With r2SCAN+rVV10, we obtain for LaMg2MnGaP4 (Cm, no. 8) a density of 3.84 g/cm³, an energy relative to competing phases of 59 meV per atom, a cohesive energy (E_coh) of 4.04 eV atom⁻¹ and a N(EF) of 0.07 per eV per atom.
With BEEF-vdW, we obtain for mackinawite (FeS) a volume per atom of 18.9 Å3/atom. When it is measured, the volume is 17.03 Å³/atom (298 K, diffraction).
Calculations on IrP2O5 (C2, no. 5) with r2SCAN+rVV10 yield a ΔHf of -1.79 eV atom⁻¹.
Calculations on La2Mg2Te5 (R-3m, no. 166) with r2SCAN+rVV10 yield a volume per atom of 36.7 Å3/atom.
With r²SCAN, we obtain for Ag2HfGeO5 (P212121, no. 19) a volume per atom of 13.2 Å3/atom.
With r²SCAN, we obtain for FeNi9Al2 (P-3m1) a calculated bandgap energy of 0.00 eV.
With r²SCAN, we obtain for Cd3InCr8AsSe3S12(001) surface (P1, no. 1) (remark: may be polar) a surface energy per unit area of 0.77 J/m².
With r²SCAN, we obtain for PdGeO4(310) surface (I41md, no. 109) (remark: may be polar) a surface energy per unit area of 1.48 J/m².
With r²SCAN, we obtain for Ti7Ru6Os3Sb4 (R3m) a ΔHf of -0.68 eV atom⁻¹.
With r2SCAN+rVV10, we obtain for AuGeSe3 (P21/c, no. 14) a calculated bandgap energy of 0.06 eV.
Calculations on Sc2O3 (Ibam) (no spin) with r²SCAN yield a ΔHf of -3.76 eV atom⁻¹. Measurements on Sc2O3 (C-type (bcc), Ia-3) find a formation enthalpy of -1909 kJ/mol (298.15 K).
With r²SCAN, we obtain for CoNiCu3 (R-3m, no. 166) (remark: the magnetic order is undecided) a magnetization M of 0.00 μB per atom.
Calculations on Nb5ZnGa3 (P63/mcm, no. 193) (non-spin-polarized) with r2SCAN+rVV10 yield a bulk modulus K of 175 GPa.
Calculations on ScHf3N5 (P63/mmc) with r²SCAN yield a volume per atom of 13.5 Å3/atom.
With r2SCAN+rVV10, we obtain for Na7BiSn2O10 (C2, no. 5) a bulk modulus K of 87 GPa.
Calculations on Nd4Cu5O11 (C2/m, no. 12) with r2SCAN+U (remark: 4f moments left out) yield a highest magnetic moment on any atom of 0.61 μB and a net magnetization of 0.00 T.
With r²SCAN, we obtain for LiFeAl3As4 (R3m) a volume per atom of 20.9 Å3/atom.
With r2SCAN+U, we obtain for Sr3VO5 (P4/ncc) a volume per atom of 15.6 Å3/atom.
Calculations on TiRuTeO7 (P-1, no. 2) with r2SCAN+rVV10 yield a magnetization M of 0.00 μB per atom.
With r²SCAN, we obtain for Ti3PbN (Pm-3m, no. 221) a ΔHf of -0.83 eV atom⁻¹.
With r2SCAN+rVV10, we obtain for MgNi2Fe2Sn2Se7 (Immm, no. 71) a highest magnetic moment on any atom of 3.19 μB, a net magnetization of 0.05 T, an absolute value of the spin polarization at EF of 61 % and an energy change from FM to the most stable non-FM ordering of -220 meV per magnetic atom.
With r²SCAN, we obtain for GaSiO2(BO3) (P21/c, no. 14) a calculated smallest direct band-gap energy Eg,dir of 4.78 eV.
With r²SCAN, we obtain for Be3Zr2O7 (P-421m, no. 113) a volume per atom of 9.2 Å3/atom.
With r2SCAN+U, we obtain for ScGaTiO5 (P21/c, no. 14) a ΔHf of -3.11 eV atom⁻¹.